Computed values

HSE06 with spin-orbit coupling predicts that monoclinic calcium aluminum silicon nitride (Cc) (on the r2SCAN structure) has a calculated smallest direct gap of 4.76 eV. As measured, CaAlSiN3 (orthorhombic, Cmc21) has a band gap of 4.91 eV.
revPBE+D3 gives olivine-type beryllium aluminium oxide a calculated smallest direct gap of 6.47 eV. In experiments on it, the band gap is 9.0 eV (chrysoberyl, single crystal).
SCAN predicts that TbScO3 (Pnma) (remark: 4f levels left out) has a calculated smallest direct gap of 5.11 eV. When TbScO3 (Pnma) is measured, the band gap is 5.61 eV (film, ellipsometry).
HSE06+D3 predicts that orthorhombic copper metagermanate has a calculated smallest direct gap of 4.02 eV. Experimentally, CuGeO3 (dehydrated dioptase type, R-3) has a band gap of 3.47 eV (powder, 300 K, UV-VIS reflectance).
vdW-DF3-opt2 gives LiI (Fm-3m) a calculated smallest direct gap of 4.38 eV. In the lab, it shows a band gap of 6.1 eV (NaCl structure).
HSE06 hybrid DFT predicts that orthorhombic Ba3Dy2P4S16 (Pbcn) (remark: 4f levels left out) has a calculated smallest direct gap of 3.47 eV.
SCAN gives triclinic KAg2SbS3 (P-1) a calculated smallest direct gap of 1.87 eV.
r2SCAN0 gives AgBiP2Se6 (R-3) (on the r2SCAN+rVV10 structure) a calculated smallest direct gap of 2.88 eV. When it is measured, the smallest direct gap is 1.67 eV (20 K, micro-thermoreflectance).
r2SCANh gives orthorhombic Na2Ga2GeS6 (Fdd2) a calculated smallest direct gap of 3.93 eV. In the lab, Na2Ga2GeS6 (Fdd2) shows a band gap of 3.29 eV (orthorhombic).
an optimally tuned hybrid predicts that PrLuSe3 (Cmcm) (on the r2SCAN+rVV10 structure) (remark: 4f levels left out) has a calculated smallest direct gap of 1.94 eV.
r2SCAN meta-GGA gives SbF3 (Ama2) a calculated smallest direct gap of 5.53 eV.
DFT (PBE) predicts that orthorhombic Rb(H2SeO3)(HSeO3) (P212121) has a calculated smallest direct gap of 4.25 eV. Experiment gives it an optical gap of 4.84 eV (single crystal, 293 K, optical absorption edge).
r2SCAN0 predicts that monoclinic BiCdO2Cl (P21/m) has a calculated smallest direct gap of 5.30 eV.
G0W0@r2SCAN predicts that antifluorite dipotassium selenide (on the r2SCAN+rVV10 structure) has a calculated smallest direct gap of 4.20 eV.
AM05 predicts that orthorhombic thallium lead triiodide (Cmcm) has a calculated smallest direct gap of 2.11 eV. In the lab, TlPbI3 (Cmcm) shows a band gap of 2.3 eV.
r2SCAN0 predicts that zinc-blende indium monophosphide (F-43m) (on the r2SCAN+rVV10 structure) has a calculated smallest direct gap of 2.27 eV. When InP (F-43m) is measured, the band gap is 1.3 eV (300 K).
DFT-LDA gives aragonite-type strontium carbonate a calculated smallest direct gap of 4.33 eV.
r2SCANh gives caesium silver indium chloride double perovskite (on the r2SCAN+rVV10 structure) a calculated smallest direct gap of 2.32 eV.
DFT (PBE) gives scheelite strontium tungsten oxide (I41/a) a calculated smallest direct gap of 4.43 eV.
PBE0 predicts that orthorhombic K2CuNbS4 (Fddd) has a calculated smallest direct gap of 3.95 eV.
MS2 gives clinopyroxene calcium magnesium disilicate a calculated smallest direct gap of 5.61 eV.
B3LYP gives rhombohedral trirhenium nonachloride (R-3m) (remark: it relaxed far from the starting structure) a calculated smallest direct gap of 2.31 eV.
PBEsol-1/2 predicts that orthorhombic disilver tungstate (Pnn2) (on the r2SCAN structure) has a calculated smallest direct gap of 2.82 eV. Experiment gives Ag2WO4 (Pnn2) an optical gap of 3.22 eV (at an unstated temperature, on a commercial sample).
B3LYP gives magnetite (Fe3O4) (Fd-3m) a calculated smallest direct gap of 1.05 eV.
r2SCAN0 predicts that monoclinic gallium chloride (C2/m) has a calculated smallest direct gap of 6.93 eV.
PBE0 gives Ru2Ge3 (P-4c2) (on the r2SCAN structure) a calculated smallest direct gap of 1.41 eV. Experiment gives it a band gap of 0.34 eV (tetragonal (high-temperature), high-temperature phase, from resistivity, resistivity vs temperature).
r2SCANh predicts that monoclinic Ba2B6O9(OH)4 (P21) (on the r2SCAN structure) has a calculated smallest direct gap of 6.96 eV.
HSEsol predicts that monoclinic lead(II) chromate (P21/c) has a calculated smallest direct gap of 2.95 eV. In experiments on it, the band gap is 2.3 eV (monazite, monoclinic P21/n, optical absorption).
G0W0@PBE gives triclinic AgPd(IO3)3 (P-1) (on the r2SCAN structure) a calculated smallest direct gap of 3.21 eV.
TASK predicts that orthorhombic Ba3P3O10Cl (Pca21) (on the r2SCAN structure) has a calculated smallest direct gap of 8.16 eV.
PBE0 predicts that Ba2YTaO6 (Fm-3m) has a calculated smallest direct gap of 5.75 eV. In the lab, it shows a band gap of 4.6 eV (powder, diffuse reflectance).
HLE17 predicts that CsYCdSe3 (Cmcm) (on the r2SCAN+rVV10 structure) has a calculated smallest direct gap of 2.92 eV. Experimentally, it has an optical gap of 2.54 eV (for light along the 11.1 Å axis, at an unstated temperature, by optical absorption, on a single crystal).